DFT results

compound & symmetry & functional & static dielectric constant & experiment \\
\hline
RbHgGeF$_6$ & P-1 & HSE06 & 5.5 & - \\
α-TeO2 & P41212 & r2SCAN & 21.1 & static permittivity 23.4 (single crystal, 298 K) \\
rubidium tetrafluoroaluminate & P4/mbm & r2SCAN & 6.3 & - \\
low-temperature monoclinic BaBiO3 & P21/c & r2SCAN & 34.3 & BaBiO3 (C2/m): static permittivity 30.4 \\
thorium triselenide & P2$_1$/m & r²SCAN+rVV10 & 10.1 & - \\
sodium bismuth tetrafluoride & R-3m & PBE & 23.1 & - \\
Ba$_2$SrI$_6$ & I4/mmm & r²SCAN+rVV10 & 8.2 & - \\
matlockite-type bismuth(III) oxyiodide & - & r²SCAN+rVV10 & 54.9 & - \\
Cs$_4$BaI$_6$ & I4/mmm & r²SCAN+rVV10 & 8.2 & - \\
delafossite CuCoO$_2$ & R-3m & r2SCAN & 12.0 & - \\
α-gallium sesquioxide & - & r²SCAN+rVV10 & 13.8 & Ga2O3 (alpha, corundum, R-3c): static permittivity 12.14 (film, in the basal plane, 300 K, infrared ellipsometry with LST relation) \\
lithium metaphosphate & R-3 & r²SCAN+rVV10 & 3.9 & - \\
Ca3WO6 & P21/c & HSE06 & 26.4 & static permittivity 15.3 (polycrystal, microwave dielectric measurement) \\
zinc nickel cyanide & Cccm & r2SCAN & 3.8 & - \\
lanthanum sulfobromide & P-62m & r2SCAN & 17.4 & - \\
potassium azide & C2/m & r2SCAN & 5.8 & KN3 (I4/mcm): static permittivity 6.9 \\
K$_5$NaO$_2$Cl$_2$ & Amm2 & r²SCAN+rVV10 & 10.8 & - \\
LiAl(CN$_2$)$_2$ & Pbcn & r2SCAN & 9.9 & - \\
Lu2Se2ClF & Cmcm & r²SCAN+D4 & 10.9 & - \\
Cs$_2$Y$_2$W$_3$O$_{13}$ & C2/c & r2SCAN & 6.8 & - \\
stannite-type CuZn$_2$GaS$_4$ & - & r2SCAN & 9.0 & - \\
GaTeCl & Pnnm & r²SCAN+D4 & 8.6 & - \\
Hf2ClF7 & Pm & r²SCAN+rVV10 & 5.9 & - \\
pyrochlore bismuth platinate & - & PBEsol & 27.2 & - \\